With DFT (PBE), we obtain for NbWS4 (P-6m2) (+2% uniaxial strain along [11-20]) a near-Fermi-level density of states (DOS, window half-width ≈ 0.2 eV) of 0.423 states/eV per atom.
With DFT (PBEsol), we obtain for half-Heusler MgCuBi a near-Fermi-level density of states (DOS, window half-width ≈ 0.2 eV) of 0.195 states/eV per atom and an average Fermi velocity of 7.727 10⁵ m/s.
With DFT (PBE), we obtain for YScFe2O6 (P-3m1) (remark: doubtful) a near-Fermi-level density of states (DOS, window half-width ≈ 0.2 eV) of 0.578 states/eV per atom and a highest spin magnetic moment among all atomic sites of 3.568 μ_B.
With WC, we obtain for Au4InP (F-43m) (remark: doubtful) a near-Fermi-level density of states (DOS, window half-width ≈ 0.2 eV) of 0.390 states/eV per atom.
Calculations on a nanosheet of FeCuO4 with DFT (PBEsol) yield a near-Fermi-level density of states (DOS, window half-width ≈ 0.2 eV) of 0.345 states/eV per atom, a spin polarisation of the electronic states near the Fermi level of 15.63 % and a highest spin magnetic moment among all atomic sites of 2.096 μ_B.
Calculations on Sr2HfMnO6 (P4/mmm) (on the lattice of Sr2HfTiO6) with DFT (PBEsol) (remark: doubtful) yield a near-Fermi-level density of states (DOS, window half-width ≈ 0.2 eV) of 0.180 states/eV per atom and a spin polarisation of the electronic states near the Fermi level of 68.97 %.
Measurements on LaCrGe3 (P63/mmc) find an ordered moment of 1.22 μB (for Cr, by neutron diffraction). With DFT (PBE), we obtain for LaCrGe3 (P63/mmc) a near-Fermi-level density of states (DOS, window half-width ≈ 0.2 eV) of 0.384 states/eV per atom, a spin polarisation of the electronic states near the Fermi level of -43.73 % and a highest spin magnetic moment among all atomic sites of 1.566 μ_B.
With DFT-LDA, we obtain for GeSe2 (germanium(IV) selenide) (P63/mmc) a near-Fermi-level density of states (DOS, window half-width ≈ 0.2 eV) of 0.527 states/eV per atom.
Calculations on ordered Li2Ge0.5Si0.5P2 (Amm2) with DFT (PBE) yield a near-Fermi-level density of states (DOS, window half-width ≈ 0.2 eV) of 0.205 states/eV per atom.
With DFT-LDA, we obtain for Zr2Ag (I4/mmm) (at 1.5 GPa) a near-Fermi-level density of states (DOS, window half-width ≈ 0.2 eV) of 0.657 states/eV per atom and an average Fermi velocity of 4.222 10⁵ m/s.
Calculations on Co2Si (dicobalt silicide) (P63/mmc) (at 3 GPa) with DFT-LDA yield a near-Fermi-level density of states (DOS, window half-width ≈ 0.2 eV) of 0.982 states/eV per atom.
Calculations on Pt3CoGe2Si2 (Pm) with DFT (PBEsol) yield a near-Fermi-level density of states (DOS, window half-width ≈ 0.2 eV) of 0.292 states/eV per atom.
Calculations on CuZn3O4 (C2/m) (-0.5% biaxial strain in the (001) plane) with DFT-LDA yield a near-Fermi-level density of states (DOS, window half-width ≈ 0.2 eV) of 0.180 states/eV per atom, a spin polarisation of the electronic states near the Fermi level of 0.72 %, a highest spin magnetic moment among all atomic sites of 0.483 μ_B, a strain-induced change in total energy of 0.521 meV per atom and an average in-plane stress (tensile positive) of -1.653 GPa.
In experiments on LaCo2P2 (I4/mmm), the ordered moment is 0.4 μB (tetragonal, for Co). Calculations on ThCr2Si2-type LaCo2P2 with vdW-DF-C09 yield a near-Fermi-level density of states (DOS, window half-width ≈ 0.2 eV) of 0.721 states/eV per atom, a spin polarisation of the electronic states near the Fermi level of 32.34 % and a highest spin magnetic moment among all atomic sites of 0.474 μ_B.
Calculations on rock-salt indium monoantimonide (Fm-3m) (+0.5% uniaxial strain along [111]) with PW91 (remark: doubtful: the k-mesh, or the interpolation on it, may be too coarse) yield a near-Fermi-level density of states (DOS, window half-width ≈ 0.2 eV) of 0.623 states/eV per atom and an average Fermi velocity of 9.944 10⁵ m/s.
With DFT-LDA, we obtain for MnCoSb2As2 (Pm) (at 16 GPa) a near-Fermi-level density of states (DOS, window half-width ≈ 0.2 eV) of 0.603 states/eV per atom, a spin polarisation of the electronic states near the Fermi level of -43.70 % and a highest spin magnetic moment among all atomic sites of 0.570 μ_B.